First-principles data

- K2HgSiTe4 (I-42m, tetragonal), +1.5% strain along the [001] axis, no transverse cell relaxation: PBE0 calculated lowest direct bandgap 2.377 eV, strain energy 0.968 meV per atom, uniaxial stress (+ tensile, − compressive) 0.792 GPa
- CaOsCoC2 (I-4m2, tetragonal): DFT-PBEsol (remark: without LO-TO splitting) top zone-centre optical mode 591 cm-1
- In4GaN5 (I-4m2, tetragonal): HSE12 calculated Eg 1.1 eV [expt.: Ga0.2In0.8N (alloy, P63mc): band gap = 0.98 eV (film, 10 K, photoluminescence)]
- C4Se6 (P21/c): SG4 hole eff. mass (directional harmonic avg.) 1.248 m_e
- CrGa (Pm-3m, cubic), uniaxial [111] strain of +0.8%: DFT-PBEsol average DOS within approximately ±0.4 eV of the Fermi level 0.915 states/eV per atom, maximum local spin moment 2.610 Bohr magnetons, strain energy 0.388 meV per atom, uniaxial stress (+ tensile, − compressive) 1.363 GPa
- Pt3AuSn8 (R-3, rhombohedral), at p = 1.5 GPa: DFT (r2SCAN) average DOS within approximately ±0.4 eV of the Fermi level 0.468 states/eV per atom
- Mn4GaSi3 (R3, rhombohedral): DFT (r2SCAN) average volume per atom 12 A^3/atom
- Sr2ZrO2Te2 (I4/mmm, tetragonal): CAM-B3LYP calculated lowest direct bandgap 4.300 eV, median energy of optical transitions 8.875 eV